Simulation summary

DFT-r2SCAN predicts that hexagonal In1 Pd2 Te1 in P$\bar{6}$m2 has a density of states within about 0.2 eV of the Fermi energy of 0.500 states/eV per atom, an average band velocity magnitude at E$_{F}$ of 5.288 10⁵ m/s, a VRH shear modulus G of 28.90 GPa, a VRH Young's modulus of 79.54 GPa, a C$_{11}$ of 130.9 GPa and a C$_{12}$ of 96.83 GPa.
revTPSS predicts that tetragonal Fe1 P1 Pd1 in P4/nmm has a density of states within about 0.2 eV of the Fermi energy of 0.749 states/eV per atom, a spin polarization P close to the Fermi level of -64.55 % and a maximum spin magnetic moment on a single atom of 0.822 μB.
PET-OMat-S (machine-learned potential) predicts that tetragonal Mn1 Pt2 Ta1 in I4/mmm has a bulk modulus of 200 GPa.
DFT-PBEsol gives U2Ni2In in P4/mbm (+2.4% biaxial strain in the (001) plane, other dimensions held) a density of states within about 0.2 eV of the Fermi energy of 2.620 states/eV per atom, a spin polarization P close to the Fermi level of 68.55 % and a maximum spin magnetic moment on a single atom of 1.144 μB.
DFT-HSE06 predicts that rhombohedral Au3 In1 Mg4 in R$\bar{3}$m has a calculated E$_{g}$ of 0.00 eV.
PET-OMat-S (machine-learned potential) predicts that 1T-PdSe$_{2}$ (ε = +2% along [1$\bar{1}$00], all other strain components zero) has a strain energy of 2.995 meV atom⁻¹ and a σ (uniaxial, tension positive) of 2.298 GPa.
PBEsol+DMFT predicts that Sr2LaFe3O9 in P-3m1 has a largest lasting magnetic moment of any d shell in the paramagnetic regime of 3.985 μB and a largest instantaneous d-shell magnetic moment of 4.112 μB.
MVS predicts that rhombohedral Ag2 Mn2 O6 Zn1 in R$\bar{3}$ has a maximum spin magnetic moment on a single atom of 3.140 μB.
DFT-r2SCAN gives monoclinic Al1 Cs1 Mg1 P2 in C2/m a formation enthalpy of -0.75 eV atom⁻¹.
r2SCAN+D3(BJ) predicts that C8H6O4S2W in P-1 (at 2 GPa) (remark: doubtful: the cell isn't fully relaxed) has an orientationally averaged effective hole mass (harmonic average) of 3.421 m_e.
DFT-PBEsol gives V2AgO6 in P-1 (at 8 GPa) a maximum spin magnetic moment on a single atom of 0.000 μB.
DFT-HSE06 predicts that orthorhombic Al4 Ni1 Pt2 Rh1 in Imm2 (ε = -2.4% along [010], all other strain components zero) has a density of states within about 0.4 eV of the Fermi energy of 0.315 states/eV per atom.
B1WC gives trigonal Fe1 I1 K1 O6 in P312 (pressure: 5 GPa) a maximum spin magnetic moment on a single atom of 1.816 μB.
DFT-PBEsol predicts that orthorhombic Co1 Fe2 Mn1 Ni2 in Pmmm (remark: doubtful) has a density of states within about 0.2 eV of the Fermi energy of 1.119 states/eV per atom.
DFT-PBEsol predicts that orthorhombic O8 Ti3 V1 in Immm (under biaxial strain of +0.75% in the (100) plane) has a density of states within about 0.4 eV of the Fermi energy of 0.312 states/eV per atom, a spin polarization P close to the Fermi level of 77.94 %, a maximum spin magnetic moment on a single atom of 0.827 μB, a strain energy of 1.137 meV atom⁻¹ and a mean in-plane normal stress in the tension-positive convention of 2.741 GPa.
When unstrained TiO2 (Pnma) is measured, the volume is 11.43 Å³/atom (diffraction). DFT-r2SCAN gives ramsdellite-type TiO$_{2}$ (+3% [010] uniaxial strain) an atomic volume of 11.5 Å³ per atom.